DFT results

optB86b-vdW predicts that the (100) facet of monoclinic NaN$_{3}$ (11.8 Å film) has a CBM depth below vacuum of 1.60 eV.
HSE06@PBE predicts that a two-dimensional crystal of gamma-GaSe (2 layers) has a calculated min. direct gap of 2.378 eV. Experiment gives GaSe (R3m) a band gap of 3.5 eV (film, doped, 1 layer, 77 K, Scanning tunnelling spectroscopy).
HSE06@PBE predicts that the (0001) facet of A-La$_{2}$O$_{3}$ (6.0 Å film) has a calculated min. direct gap of 5.522 eV. Experiment gives La2O3 (C-form, Ia-3) an optical gap of 5.6 eV (film, onset of strong absorption, UV absorption edge).
HSE06 gives the (100) facet of orthorhombic SrBiO$_{2}$Br in Cmcm, no. 63 (8.8 Å film) a CBM depth below vacuum of 4.16 eV.
HSE06@PBE predicts that monoclinic In$_{4}$Te$_{2}$SeS in Cm, no. 8 (remark: doubtful: a single step from semilocal orbitals may not be sound here) has a calculated energy gap of 0.58 eV.
PBE predicts that S incorporated on the N sublattice ($\mathrm{S_{N}}$) (next to 3 Mo and 3 Nb) in trigonal NbMo$_{3}$C$_{2}$N$_{2}$ in P3m1, no. 156 (under +1.2% of biaxial strain in the (0001) plane, 1 in 8) has a length of lattice vector a of 2.945 angstrom, a c-axis length of 11.55 angstrom, an avg. dopant–NN distance (6 neighbors) of 2.354 angstrom and a relative change in volume per atom of 1.301 %.
PBE predicts that the (110) facet of CsCl-type CoAl (12.0 Å film) has a DOS near E$_{F}$ (about ±0.2 eV) of 0.510 states/eV per atom.
r2SCAN+rVV10 gives the (100) facet of orthorhombic PtPdGeSi in Pmn2$_{1}$, no. 31 (7.2 Å film) (remark: doubtful: it includes the strain energy of another functional's geometry) a surface energy σ of 1.65 J/m².